Crystal; Symmetry; Case; experimental value; Functional; Remark; Result
ordered Sc0.5In0.25Al0.25N; P2/m; under +3.6% shear between [100] and [010]; -; DFT-PBEsol; doubtful; effective mass of electrons 0.50 mₑ
Y2Te2S; -; two-dimensional (2D) nanosheet, lattice parameters set to Bi2Te2S values; -; DFT-PBE; -; "average nearest-neighbor distance ⟨d_NN⟩ 2.976 angstrom; vertical distance between the top and bottom atoms 6.656 angstrom; mean distance d_avg of the 6 nearest atoms from the Y site 2.980 angstrom"
calcite-type NaNO3; -; -; a = 5.07, c = 16.829 Å (soda niter (calcite type), 298 K, X-ray diffraction), density 2.2606 g/cm³ (soda niter, X-ray); DFT (LDA); -; "unit-cell parameter a 5.010 angstrom; unit-cell edge length c 15.51 angstrom; mass per unit volume 2.511 g cm⁻³; average nearest-neighbor distance ⟨d_NN⟩ 1.458 angstrom"
BiPtRhLi; F-43m; -; -; DFT-PBE; -; formation energy per atom -0.23 eV per atom
MoSSe; -; two-dimensional (2D) nanosheet; -; DFT-PBE; -; theoretical E_g 1.55 eV
ordered Ge0.5Si2.5N4; Pm; -; -; PET-OMAD-S+D3(BJ) (machine-learned potential); -; average volume per atom 10.6 A^3/atom
Sn4PbS5; I4/mmm; +0.8% equibiaxial strain in (001); "unstrained Sn4PbS5 (montesite): density 5.66 g/cm³ (natural, massive; species status uncertain)"; DFT-PBEsol; -; "unit-cell parameter a 4.114 angstrom; unit-cell edge length c 28.82 angstrom; mass per unit volume 5.733 g cm⁻³; average nearest-neighbor distance ⟨d_NN⟩ 2.846 angstrom; shortest S nearest-neighbour distance 2.822 angstrom; d_max from S to its first coordination shell 2.950 angstrom"
NiCoSi4; P4/mmm; -; -; DFT-r2SCAN; -; average volume per atom 12.6 A^3/atom
InBNSb; P3m1; -; -; r2SCAN+rVV10; doubtful: it includes the strain energy of another functional's geometry; formation energy per atom 0.56 eV per atom
InAgCs2Cl6; P4/mmm; -; InAgCs2Cl6 (Fm-3m): volume 28.68 Å³/atom (213 K, diffraction); DFT-PBEsol; -; average volume per atom 28.5 A^3/atom
TaCr3Si4; R3; +2% uniaxial strain along [0001]; -; DFT-PBEsol; -; average volume per atom 12.9 A^3/atom
AlB2-type MoB2; -; -3% equibiaxial strain in (0001); -; DFT-PBEsol; -; lowest zone-center optical phonon frequency (negative if imaginary) 323.2 cm⁻¹
ordered SnCd0.5Zn0.5O2; Pm; -; -; DFT-PBE; -; "mass per unit volume 5.898 g cm⁻³; average nearest-neighbor distance ⟨d_NN⟩ 2.110 angstrom; unit-cell parameter a 5.921 angstrom; b lattice parameter 3.520 angstrom; unit-cell edge length c 6.484 angstrom; angle β between the conventional lattice vectors a and c 93.36 °"
Y2GeTiO6; R32; -; -; PW91; -; theoretical lowest direct band-gap energy E_dir 0.903 eV
K2As4S7; C2/c; -; -; DFT-r2SCAN; -; formation energy per atom -0.54 eV per atom
AlGaInAs3; P3m1; -; -; DFT-PBE; doubtful: the gap is so narrow that the bands may be inverted; effective mass of electrons 0.03 mₑ
SiCO4; P2; +4.5% biaxial strain in the (001) plane, other dimensions held; -; DFT-PBEsol; without LO-TO splitting; highest-frequency Γ mode without LO–TO splitting 1217 cm⁻¹
ordered PtSSe0.5Te0.5; P3m1; -; -; DFT (LDA); -; density of states within about 0.2 eV of the Fermi energy 0.577 states/eV per atom
ordered GaP0.5As0.25Sb0.25; Cm; under +1.5% shear between [100] and [010]; -; GFN1-xTB (tight binding); -; "total energy per atom referenced to zero strain 0.413 meV per atom; shear stress τ 0.364 GPa"
4H-Ag; P63/mmc; under +4.5% shear between [0001] and [11-20]; -; PBE+D3(BJ); -; Fermi velocity averaged over the Fermi surface 13.14 10⁵ m/s
weberite-type TaY3O7; C2221; under +2.25% shear between [010] and [001]; -; PET-MAD-S 1.6 (machine-learned potential); -; "total energy per atom referenced to zero strain 2.079 meV per atom; shear stress τ 2.240 GPa"
ordered In0.5Al0.5P0.5As0.5; P3m1; -; -; DFT-PBE; doubtful: it includes the strain energy of another functional's geometry; formation energy per atom -0.34 eV per atom
BiSbSeTe2; -; two-dimensional (2D) nanosheet; -; PW91; -; conduction band minimum below the vacuum level 4.57 eV
cubic perovskite TiPbO3; -; -; -; GW (G0W0 from PBE); -; theoretical lowest direct band-gap energy E_dir 3.058 eV
ordered In0.5Ga1.5O3; R3; -; In0.5Ga1.5O3 (alloy): band gap 4.55 eV (PLD film); WC; -; theoretical E_g 1.79 eV
TaNb5N6; P-6m2; at 20 GPa; -; DFT-PBE; -; "unit-cell parameter a 2.926 angstrom; unit-cell edge length c 16.41 angstrom; mass per unit volume 9.954 g cm⁻³; average nearest-neighbor distance ⟨d_NN⟩ 2.172 angstrom; shortest Nb nearest-neighbour distance 2.170 angstrom; d_max from Nb to its first coordination shell 2.181 angstrom"
Ga2Pd4Co; Pnma; -; -; DFT-PBE; -; "unit-cell parameter a 5.483 angstrom; b lattice parameter 3.904 angstrom; unit-cell edge length c 19.01 angstrom"
ZnCd4MgTe6; Cm; -; -; PET-MAD-S 1.6+D3(BJ) (machine-learned potential); -; average volume per atom 33.1 A^3/atom
Al2Cu; P-3m1; +2% biaxial strain in the (0001) plane, other dimensions held; -; WC; -; "density of states within about 0.2 eV of the Fermi energy 0.238 states/eV per atom; Fermi velocity averaged over the Fermi surface 10.16 10⁵ m/s; mean in-plane stress (negative in compression) 4.002 GPa"
Zr4CuLiS8; F-43m; -; -; DFT-PBE; -; average volume per atom 20.7 A^3/atom
ordered Ta0.75Nb0.25NO; Cm; -3% equibiaxial strain in (100); -; SevenNet-l3i5 (machine-learned potential); -; average volume per atom 13.5 A^3/atom
GaB5N5Sb; P3m1; -; -; r2SCAN+rVV10; -; average volume per atom 10.1 A^3/atom